DFT results

When the lanthanum niobium carbide La2Nb2C3 in C2/m is calculated with vdW-DF2, the average DOS within approximately ±0.2 eV of the Fermi level is 0.756 states/eV per atom.
When BaLi2GeS3Se in Cm is calculated with HSE06, the calculated minimum direct band gap is 2.993 eV and the direction-averaged hole mass mh (harmonic mean) is 0.895 m0.
In the lab, LaTaO4 (Cmc21) at ambient pressure shows a volume of 13.63 Å³/atom (diffraction). We ran PET-OMat-S (machine-learned potential) on the lanthanum tantalum oxide LaTaO4 in I4_1/a (at 20 GPa) and found that its V/N is 12 Å^3/atom.
Experimentally, Nb5Si3 (I4/mcm) has a volume of 16.03 Å³/atom (diffraction). We ran r2SCAN on the niobium silicide Nb5Si3 in I4/mcm and found that its V/N is 16 Å^3/atom.